{"compound": "BN", "space_group": "Fmm2", "system": "+1% biaxial strain in the (010) plane", "method": "r2SCAN+rVV10", "volume [Å³ per atom]": 9.0, "measured": "unstrained BN (F-43m): volume = 5.91 Å³/atom (diffraction)"}
{"compound": "TlInTi2O7", "space_group": "C2", "method": "r2SCAN+D3(BJ)-ATM", "volume [Å³ per atom]": 14.0}
{"compound": "ordered AlAs0.4P0.6", "space_group": "R3m", "system": "(0001) in-plane biaxial strain of +0.75%", "method": "r2SCAN meta-GGA", "volume [Å³ per atom]": 21.7}
{"compound": "LiAu2ZnAl", "space_group": "P3m1", "method": "DFT (PBEsol)", "volume [Å³ per atom]": 16.6}
{"compound": "ordered CdSe0.5Te0.5", "space_group": "P-4m2", "method": "Stillinger-Weber (force field)", "volume [Å³ per atom]": 30.7}
{"compound": "HfMoTe4", "space_group": "P2", "method": "SCAN+rVV10", "volume [Å³ per atom]": 27.6}
{"compound": "β-plumbic oxide", "space_group": "P4_2/mnm", "system": "uniaxial [100] strain of +0.75%", "method": "B3LYP", "volume [Å³ per atom]": 14.5, "measured": "unstrained PbO2 (P42/mnm): volume = 13.88 Å³/atom (diffraction)"}
{"compound": "Pd2AgZn6", "space_group": "P-62m", "method": "vdW-DF3-opt2", "volume [Å³ per atom]": 14.7}